Formula	Space group	observed	Theory	Electron band mass [m0]
Tm2CuB4O10	P21/c	-	r²SCAN	16.00
C15H15NO2	P-1	-	r2SCAN+rVV10	5.20
LiCeTeSe	R3m	-	r2SCAN+rVV10	2.70
PaICl	C2/m	-	r2SCAN+rVV10	4.30
La3CuSe6	P21/m	-	r2SCAN+rVV10	0.23
CoAl2Se4	R-3m	-	r2SCAN+rVV10	6.50
CuAs3O8	C2/m	-	r²SCAN	0.75
Sr2HCl2F	P-4m2	-	r²SCAN	0.55
orthorhombic Cd2SnO4	-	Cd2SnO4 (alloy, Fd-3m): electron mass = 0.35 m_e (film, Drude fit of reflectance and transmittance)	r²SCAN	0.19
KCu4MgV3O13	P21/m	-	r²SCAN	18.00
Ag2CuCdBr6	P1	-	r2SCAN+rVV10	5.90
Cs3BaNi2F9	P-3m1	-	r2SCAN+U	16.00
half-Heusler HfCoSb	-	-	r²SCAN	1.30
AgMoO2(PO4)	P21/c	-	r²SCAN	7.80
PmBiO2Br2	P4mm	-	r2SCAN+rVV10	0.29
Ba2Cu2O3	C2/m	-	r²SCAN	1.00
Rb5AuI4	I4/mmm	-	r2SCAN+rVV10	0.62
BeS	P63mc	-	r²SCAN	0.54
KNaI2	R-3m	-	r2SCAN+rVV10	0.31
Fr2ScF5	P4/mmm	-	r²SCAN	0.55
NaLiPdF6	P42nm	-	r²SCAN	4.10
Li6CuB4O10	P1	-	r²SCAN	25.00
Sr2ScO3Cl	P4/nmm	-	r²SCAN	0.60
C18H18ClFeN	P-1	-	r2SCAN+rVV10	14.00
Cs2PtBr4	P4/mmm	-	r2SCAN+rVV10	0.87
(ClF2)(BF4)	P21/c	-	r2SCAN+rVV10	9.30
KTl2PrI6	R3	-	r2SCAN+rVV10	3.20
BaGa2UCl8	Pmmm	-	r2SCAN+rVV10	18.00
Cu2TcI6	R-3	-	r2SCAN+rVV10	2.00
ZnSeBr	P2/m	-	r2SCAN+rVV10	0.55
Nd3TaO7	Cmcm	-	r²SCAN	1.90
Li2SmSbSe4	P2/m	-	r²SCAN	0.34